[DFT-r2SCAN] intermetallic MnRuAl [P4/nmm]: formation energy = -0.18 eV/atom
[PBEsol+D3(BJ)] intermetallic SrZnAgSn2 [I-4m2]: formation energy = -0.42 eV/atom
[DFT-HSE06] intermetallic MgIn3 [Fmmm]: volume = 24.7 Å³/atom
[r2SCAN+rVV10] Hf2SnPtSe8 (hafnium tin platinum selenide) [P2/m]: volume = 24.8 Å³/atom
[PET-MAD-S 1.6 (machine-learned potential)] intermetallic Pd3Cu [I4/mmm] (remark: without LO-TO splitting): highest zone-center phonon frequency = 227 cm-1
[vdW-DF2] Zr4Se3S5 [Cm], at the lattice parameters of Nb4Se3S5: density of states within about 0.4 eV of the Fermi level = 0.183 states/eV per atom
[DFT-PBEsol] FeRuSi2 (iron ruthenium silicide) [P4/mmm]: volume = 11.4 Å³/atom
[DFT-r2SCAN] SrB2C2 [I4/mcm]: formation energy = -0.42 eV/atom
[PET-MAD-S 1.6 (machine-learned potential)] NiAs-type AlAs [P6_3/mmc], biaxial ε∥ = -1.2%, (0001) plane: energy relative to the unstrained cell = 2.744 meV/atom, mean in-plane stress, positive in tension = -2.032 GPa
[DFT-r2SCAN] intermetallic Pt7Ni [Fm-3m]: density = 19.90 g/cm³, mean distance to the nearest neighbour = 2.759 Å, lattice constant a = 7.805 Å, mean distance from the Ni site to its 12 nearest neighbours = 2.759 Å
[DFT (LDA)] CdTe (cadmium telluride), uniaxially strained by +3% along [001]: energy relative to the unstrained cell = 2.299 meV/atom, uniaxial stress, positive in tension = 0.772 GPa
[HSE06+D3] C5N4 [R3c], 1.5 GPa: theoretical band gap = 7.30 eV
[r2SCAN+rVV10] AlSnTe3 (aluminum tin telluride) [P-31m], biaxial ε∥ = +2%, (0001) plane: lattice constant a = 7.278 Å, lattice constant c = 7.231 Å, density = 5.292 g/cm³, mean distance to the nearest neighbour = 2.795 Å, shortest distance from Te to its first shell of neighbours = 2.789 Å, longest distance from Te to its first shell of neighbours = 2.872 Å
[SevenNet-l3i5 (machine-learned potential)] Hf3N4 (hafnium nitride) [C2/m]: volume = 13.3 Å³/atom; vs measured: Hf3N4 (I-43d): volume 10.75 Å³/atom (diffraction)
[r2SCAN+SOC] L12 TiPt3 [Pm-3m], at the lattice parameters of HfPt3: theoretical band gap = 0.00 eV
[DFT-PBEsol] CsK3H4 (cesium potassium hydride) [I4/mmm], biaxially strained by +2.4% in the (001) plane, cell otherwise fixed: static dielectric constant = 15.7
[DFT-HSE06] WMo [Fd-3m] (remark: doubtful: it includes the strain energy of another functional's geometry): formation energy = 0.00 eV/atom
[PET-MAD-S 1.6 (machine-learned potential)] Sc2HfO5 (scandium hafnium oxide) [Cmcm]: lowest optical phonon at the zone centre (negative if imaginary) = 89.26 cm⁻¹, mean lattice thermal conductivity at 300 K = 11.22 W/(m K), mean lattice thermal conductivity at 300 K with a single isotope of each element = 11.25 W/(m K)
[AM05] SrLaPt2Sb2 (strontium lanthanum platinum antimonide) [P-3m1]: density of states within about 0.2 eV of the Fermi level = 0.484 states/eV per atom
[r2SCAN+rVV10] Ge3S2Se4 [P3m1]: bulk modulus = 39 GPa
[PET-MAD-S 1.6 (machine-learned potential)] CaTiF6 (calcium titanium fluoride) [Fm-3m]: formation energy = -3.93 eV/atom
[DFT-PBEsol] MoCr7 [I4/mmm], +2% biaxial strain in the (001) plane (remark: without LO-TO splitting): highest zone-center phonon frequency = 332 cm-1
[DFT-HSE06] PbGe3 (lead germanide) [R-3m], at the lattice parameters of SnGe3: density of states within about 0.2 eV of the Fermi level = 0.054 states/eV per atom
[MS-PBEl] NbW [Pmm2]: density of states within about 0.2 eV of the Fermi level = 0.914 states/eV per atom